First-principles data

formula	space group	system	functional	remark	result	measured
rock-salt ZrN	-	-	PBEsol	-	density of states within about 0.4 eV of the Fermi level 0.328 states/eV per atom; shear modulus (Hill average) 159.1 GPa; Young's modulus (Hill average) 399.0 GPa; elastic constant C11 579.8 GPa; elastic constant C12 115.4 GPa; elastic constant C44 123.0 GPa	shear modulus 159 GPa (NaCl type), Young's modulus 510 GPa (fcc), C11 471 GPa (295 K, neutron scattering), C12 88 GPa (295 K, neutron scattering), C44 138 GPa (295 K, neutron scattering)
hcp Rh	-	neutral interstitial H atom (H<sub>i</sub>), 36 atoms per supercell	RPBE	-	density of states within about 0.4 eV of the Fermi level 1.698 states/eV per atom	-
CuGaS<sub>2</sub>	Cm	biaxially strained by -1% in the (10-10) plane	r²SCAN	-	density of states within about 0.4 eV of the Fermi level 0.107 states/eV per atom	-
HfZr	P-6m2	neutral vacant Hf site (VHf), 36 atoms per supercell	PBE	-	density of states within about 0.4 eV of the Fermi level 1.052 states/eV per atom	-
In<sub>2</sub>BAs<sub>3</sub>	P3m1	substitutional Ge on the B site (GeB), +3% biaxial strain in the (0001) plane (indexed on the ordered cell), 1 in 4	PBE	doubtful: the cells may differ in a second way, such as a distortion that only some of them made, so their differences needn't come from the stated change	density of states within about 0.4 eV of the Fermi level 0.146 states/eV per atom	-
SnGe	P3m1	neutral Ge vacancy (site 2 of 3), 24-atom cell	RPBE	doubtful	density of states within about 0.4 eV of the Fermi level 0.302 states/eV per atom	-
MoP	P6<sub>3</sub>/mmc	neutral vacant Mo site (VMo) (site 1 of 2), 32 atoms per supercell	PBEsol	-	density of states within about 0.4 eV of the Fermi level 0.425 states/eV per atom	-
Ti<sub>3</sub>AlC	Pm-3m	neutral vacant C site (VC), 40 atoms per supercell	PBEsol	-	density of states within about 0.4 eV of the Fermi level 0.747 states/eV per atom	-
Rb<sub>6</sub>PAs	P-6m2	neutral vacant Rb site (VRb) (next to 1 As, 3 P and 7 Rb), 24 atoms per supercell	PBE	-	density of states within about 0.4 eV of the Fermi level 0.363 states/eV per atom	-
LuNi<sub>2</sub>B<sub>2</sub>C	I4/mmm	substitutional Fe on the Ni site (FeNi), x_Fe = 25%	PBE	-	density of states within about 0.4 eV of the Fermi level 0.281 states/eV per atom	-
W3GeSi5	Fmm2	-	r2SCAN+D3(BJ)-ATM	-	density of states within about 0.4 eV of the Fermi level 0.114 states/eV per atom	-
TaNbS<sub>3</sub>Se	P3m1	substitutional Al on the Nb site (AlNb), 1 of 4 replaced	PBE+D3(BJ)	-	density of states within about 0.4 eV of the Fermi level 0.563 states/eV per atom	-